Calculated properties

When Ti3Pt [Pm-3m, #221] is calculated with r2SCAN, the cell length a is 4.011 Å, the density is 8.714 g/cm³, the avg. NN distance rNN is 2.836 Å and the mean Ti–neighbor distance (12 nearest neighbors) is 2.836 Å.
We ran r2SCAN on V5Cr [Cmmm, #65] (remark: doubtful) and found that its cell length a is 4.081 Å.
We ran HSE06 on LaSF [P4/nmm] and found that its cell length a is 4.036 Å, its cell length c is 6.981 Å, its density is 5.549 g/cm³, its avg. NN distance rNN is 2.697 Å and its mean S–neighbor distance (13 nearest neighbors) is 3.204 Å. Experimentally, it has a = 4.04 Å (PbFCl type, X-ray powder diffraction) and a density of 5.54 g/cm³ (tetragonal PbFCl type, X-ray density).
We ran r2SCAN on cadmium carbodiimide [R-3m, #166] and found that its cell length a is 3.556 Å, its cell length c is 14.59 Å, its density is 4.755 g/cm³, its avg. NN distance rNN is 1.517 Å and its mean Cd–neighbor distance (6 nearest neighbors) is 2.378 Å. When it is measured, a = 3.532, c = 14.555 Å (diffraction).